- NiAs-type MnAs: PBE0 lattice parameter a 3.811 Å, c 5.936 Å [experimental value: a = 3.72 Å (hP4)]
- TmIn3 (Pm-3m): SCAN lattice parameter a 4.549 Å [experimental value: a = 4.455 Å (diffraction)]